| Crystal | Symmetry | Theory | Atomic volume [Å^3/atom] | expt. |
|---|---|---|---|---|
| HSiBO<sub>3</sub> | R3, no. 146 | r²SCAN | 28.1 | - |
| α-hafnium nitride bromide | - | vdW-DF3-opt2 | 21.0 | volume 21.12 Å³/atom (diffraction) |
| CsLaYbTe3 | Cmcm | GGA-PBE | 45.0 | - |
| MgPd2Sn | Fm-3m | GGA-PBE | 17.2 | - |